DFT results

* trigonal Ba3ZrSn2O9 (P-3m1, #164): rigid-ion Morse (force field) stiffness matrix element C44 96.71 GPa
* high-temperature hexagonal cesium copper trichloride, at 3 GPa: PBE density of states within about 0.2 eV of the Fermi energy 0.692 states/eV per atom, spin polarization near EF -92.04 %, maximum site-projected spin moment 0.522 Bohr magnetons; vs lab value: CsCuCl3 (hexagonal, P6122) at ambient pressure: ordered moment = 0.58 μB (for Cu, 4.2 K)
* trigonal MoIrAgCu (P3m1, #156): PBE volume 15.2 Å3/atom
* monoclinic TiWO5 (Pm, #6), -1% biaxial strain in the (001) plane: r²SCAN+rVV10 calculated band-gap energy 1.68 eV
* tetragonal Ca4SbAs (I4mm, #107): PBE+D3 (remark: without LO-TO splitting) maximum zone-center phonon frequency (no LO-TO splitting) 237 cm⁻¹
* tetragonal LaBiAl2O6 (I-42m, #121): PBEsol calculated band-gap energy 2.45 eV
* TiP-type ZrAs (P63/mmc): r2SCAN lowest zone-centre optic mode frequency (negative when imaginary) 93.05 cm⁻¹
* orthorhombic Hf2MoN3 (Immm, #71), at 12 GPa: PET-OMat-S (machine-learned potential) volume 10.8 Å3/atom
* LaZnPO (P4/nmm), +1% biaxial strain in the (100) plane, other dimensions held: PET-OMAD-S (machine-learned potential) (remark: without LO-TO splitting) maximum zone-center phonon frequency (no LO-TO splitting) 398 cm⁻¹
* orthorhombic PdPtSi2 (Pmc21, #26): r2SCAN density of states within about 0.2 eV of the Fermi energy 0.239 states/eV per atom
* trigonal Cu4Cl3Br (P3m1, #156), -1.2% uniaxial strain along [1-100]: PBEsol strain energy 0.332 meV/atom
* willemite-II silicon nitride: PBE volume 9.8 Å3/atom; vs lab value: Si3N4 (P63/m): volume = 10.40 Å³/atom (295 K, diffraction)